Q: What does vdW-DF3-opt1 give for tetragonal potassium sodium mercury telluride (KNaHgTe₂) (#119)?
A: The volume is 32.1 Å³ per atom.

Q: What does EAM (force field) give for hcp Ru (P63/mmc) (-1.5% uniaxial strain along [0001])?
A: The volume is 13.5 Å³ per atom.
Experiment gives unstrained Ru (P63/mmc) a volume of 13.57 Å³/atom (diffraction).